Computed values

## zinc-blende BP (space group #216)
WC results
calculated smallest direct gap: 3.383 eV
measured: BP (F-43m): smallest direct gap 4.25 eV (film, photo- and electroreflectance)

## CrZrN2 (space group P4/mmm)
hybrid DFT (HSE06) results
largest spin moment on one atom: 3.060 μB